Simulation summary

| crystal | symmetry | functional | heat of formation [eV per atom] | lab value |
|---|---|---|---|---|
| trigonal Li5AtCl4 | P3m1 | r2SCAN | -1.9 | - |
| rhombohedral Cu2NiIrO6 | R3 | r2SCAN+U | -0.9 | - |
| Mn2Fe2NiIrAl2 | P-4m2 | r2SCAN | -0.4 | - |
| tetragonal Ca2VWO6 | I4/m | r2SCAN+U | -2.8 | - |
| AmN | Fm-3m | r2SCAN | -1.3 | - |
| orthorhombic Y2AuGa | Amm2 | r2SCAN | -0.8 | - |
| rhombohedral Hf3WAl8 | R3m | r2SCAN | -0.3 | - |
| elpasolite Cs2LiYBr6 | - | r2SCAN+rVV10 | -2.1 | - |
| tetragonal Fe9Se8 | P4mm | r2SCAN | -0.3 | - |
| La4O4BrCl3 | P4mm | r2SCAN | -3.5 | - |
| La6ScIn5 | P2/m | r2SCAN | -0.5 | - |
| RbPtPb2 | Cmcm | r2SCAN | -0.4 | - |
| Li2CoP2O7 | C2/c | r2SCAN+U | -2.4 | - |
| triclinic TlSnGe2Br8 | P-1 | r2SCAN+rVV10 | -0.6 | - |
| Na3AcPu2S6 | C2/m | r2SCAN | -2.0 | - |
| orthorhombic Mg5CuAu6 | Immm | r2SCAN | -0.5 | - |
| Ti4GaAl5 | P4/m | r2SCAN | -0.5 | - |
| LaAl3 | Cmcm | r2SCAN | -0.5 | LaAl3 (P63/mmc): formation enthalpy = -176 kJ/mol (powder, direct calorimetry) |
| orthorhombic Ca2InBr5 | Cmcm | r2SCAN+rVV10 | -1.9 | - |
| MgAuGe | F-43m | r2SCAN | -0.4 | - |
| rhombohedral Ce4HfO10 | R-3m | r2SCAN | -3.7 | - |
| orthorhombic LiSr2Ge3 | Fddd | r2SCAN | -0.6 | - |
| triclinic CuRuO(AsO4) | P-1 | r2SCAN | -1.1 | - |
| hexagonal Sc3Mg3Pd2Pt | P-62m | r2SCAN | -0.7 | - |